Calculated properties

formula	space group	system	functional	remark	result	observed
B6ScV2	No. 191	neutral interstitial B, 27-site supercell	HSE	-	density of states within about 0.4 eV of the Fermi energy 0.263 states/eV per atom	-
wolframite-type nickel tungsten oxide	-	Gd-on-W substitution, 1 in every 4 substituted	BLYP+U+SOC	not the ground state	largest local magnetic moment (spin contribution) 6.779 Bohr magnetons; largest orbital moment magnitude on any atom 0.154 Bohr magnetons	-
N5Sc4Y	No. 166	C-on-N substitution (site 1 of 3), 1 in every 15 substituted	GGA-PBEsol	-	ΔE_sub 4.30 eV	-
t-lanthanum orthovanadate	-	-	optB88-vdW	-	calculated widest DOS gap near the Fermi level EF 3.153 eV; calculated energy gap between occupied and unoccupied states 3.153 eV	LaVO4 (monoclinic monazite, P21/c): band gap = 3.4 eV (powder, 300 K, diffuse reflectance)